Simulation summary

- HgCd4Te5 (space group R3m): DFT-LDA volume 33.6 Å³ per atom
- Rb2InBiI6 (space group Fm-3m): r2SCAN meta-GGA volume 49.3 Å³ per atom
- ZrSi2 (space group Cmcm): HSE06 hybrid DFT volume 16.5 Å³ per atom [experiment: volume 16.79 Å³/atom (diffraction)]
- MgCdZn2S4 (space group #121): r2SCAN meta-GGA volume 21.7 Å³ per atom
- ditungsten trinitride (space group #194), under 6 GPa: r2SCAN+D3(BJ) volume 10.6 Å³ per atom
- silver niobate (space group #148): DFT-LDA volume 12.7 Å³ per atom [experiment: AgNbO3 (Pbcm): volume 12.15 Å³/atom (292 K, diffraction)]
- In4BiS3 (space group #139), under 1.5 GPa: HSE06 hybrid DFT volume 24.0 Å³ per atom
- CaYCu2Ga (space group #44): MACE-MPA-0 (machine-learned potential) volume 20.4 Å³ per atom
- YRh2P2 (space group P4/nmm): SevenNet-l3i5 (machine-learned potential) volume 16.2 Å³ per atom
- carbon dioxide (space group #136), under 1 GPa: r2SCAN+D3(BJ) volume 12.9 Å³ per atom [experiment: CO2 (Pa-3) at ambient pressure: volume 14.82 Å³/atom (150 K, diffraction)]
- La2PtAs2 (space group #194): SevenNet-l3i5 (machine-learned potential) volume 25.7 Å³ per atom
- Fe6PtPd (space group #12), ordered C2/m structure: EAM (force field) volume 12.3 Å³ per atom
- Zr2NbSn2Se10 (space group #156): r2SCAN+rVV10 volume 25.3 Å³ per atom
- Li2TeCl6 (space group #162), P-31m-ordered, unlike-pair fraction 67%: rev-vdW-DF2 volume 23.4 Å³ per atom
- ordered GaSe0.625S0.375 (space group #156), -1% equibiaxial strain in (0001): r2SCAN+D3(BJ) volume 23.0 Å³ per atom
- ordered Zr0.5Ti0.5N (space group #12), -4.5% [100] uniaxial strain: r2SCAN meta-GGA volume 10.7 Å³ per atom